DFT results

At the hybrid DFT (HSE06) level, Cd_Sr (8-fold site) in strontium hafnium oxide (SrHfO₃) (space group Cmcm) (1/8 substitution) shows a calculated widest DOS gap near the Fermi level EF of 4.887 eV and a calculated HOMO-LUMO gap of 4.887 eV. In the lab, undoped SrHfO3 (cubic perovskite, Pm-3m) shows a band gap of 6.1 eV.

According to hybrid DFT (HSE06), Te_Sb (next to 4 Al) in indium aluminum antimonide (InAl₃Sb₄) (space group P4̄m2) (1/16 substitution) has a calculated widest DOS gap near the Fermi level EF of 1.324 eV and a calculated HOMO-LUMO gap of 0.000 eV.

At the DFT (r2SCAN) level, Y substituting for Ba in cubic BaZrO3 (space group Pm-3m) (1 in 8) shows a calculated widest DOS gap near the Fermi level EF of 3.917 eV and a calculated HOMO-LUMO gap of 0.000 eV. Experimentally, undoped BaZrO3 (cubic perovskite, Pm-3m) has a band gap of 5.3 eV.

According to r2SCAN+D3(BJ), SnZrBr6 (space group R-3) has a calculated widest DOS gap near the Fermi level EF of 1.890 eV and a calculated HOMO-LUMO gap of 1.890 eV.

At the WC level, Li_Mg in wurtzite MgTe (space group P6₃mc) (25% Li substitution) (remark: doubtful) shows a calculated widest DOS gap near the Fermi level EF of 2.043 eV. As measured, undoped MgTe (β, wurtzite, P63mc) has a band gap of 3.49 eV (direct).

At the hybrid DFT (HSE06) level, MgAg2SnS4 (space group P-42m) shows a calculated widest DOS gap near the Fermi level EF of 1.660 eV and a calculated HOMO-LUMO gap of 1.660 eV.

At the rSCAN level, TiSi3C4 (space group P3m1) shows a calculated widest DOS gap near the Fermi level EF of 1.027 eV and a calculated HOMO-LUMO gap of 1.027 eV.

According to hybrid DFT (HSE06), Pb substituting for Si (site 11 of 11) in Ge5Si11 (space group Cm) (1 in 22) has a calculated widest DOS gap near the Fermi level EF of 0.943 eV and a calculated HOMO-LUMO gap of 0.943 eV.

At the HSE06+D3(BJ) level, ScBiSb2Te6 (space group R3m) shows a calculated widest DOS gap near the Fermi level EF of 0.585 eV and a calculated HOMO-LUMO gap of 0.585 eV.

At the DFT-LDA level, alpha-As2Te3 (space group C2/m) shows a calculated widest DOS gap near the Fermi level EF of 0.487 eV and a calculated HOMO-LUMO gap of 0.487 eV. As measured, it has a band gap of 1.0 eV (monoclinic, 0 K).

At the DD-PBE0 level, K_Ca in calcium bismuth oxide (Ca₄Bi₆O₁₃) (space group Pm) (1/8 substitution) (remark: doubtful) shows a calculated widest DOS gap near the Fermi level EF of 1.821 eV. When undoped Ca4Bi6O13 (Amm2) is measured, the band gap is 2.82 eV (powder, diffuse reflectance).

At the HSEsol level, gallium aluminum nitride (Ga₂AlN₃) (space group Cc) shows a calculated widest DOS gap near the Fermi level EF of 3.919 eV and a calculated HOMO-LUMO gap of 3.919 eV. Measurements on Ga2AlN3 (alloy, P63mc) find a band gap of 4.09 eV (film, photoluminescence peak).

At the hybrid DFT (HSE06) level, Hg substituting for Ga (site 2 of 3) in Ag3Ga2AlSe6 (space group I-4) (1 in 4) shows a calculated widest DOS gap near the Fermi level EF of 1.432 eV and a calculated HOMO-LUMO gap of 0.000 eV.

At the hybrid DFT (HSE06) level, strontium calcium tin sulfide (Sr₃Ca₃SnS₈) (space group R3̄m) shows a calculated widest DOS gap near the Fermi level EF of 2.175 eV and a calculated HOMO-LUMO gap of 2.175 eV.

At the PBE0 level, nickel oxide (Ni₅O₈) (space group C2/m) (remark: not the ground state) shows a calculated widest DOS gap near the Fermi level EF of 2.372 eV, a calculated HOMO-LUMO gap of 2.372 eV and a highest spin moment of any atom of 1.681 μB.

At the hybrid DFT (HSE06) level, Bi_Ag in chalcopyrite AgInTe₂ (1/8 substitution) shows a calculated widest DOS gap near the Fermi level EF of 1.040 eV and a calculated HOMO-LUMO gap of 0.000 eV. Measurements on undoped AgInTe2 (I-42d) find a band gap of 0.95 eV (photoconductivity).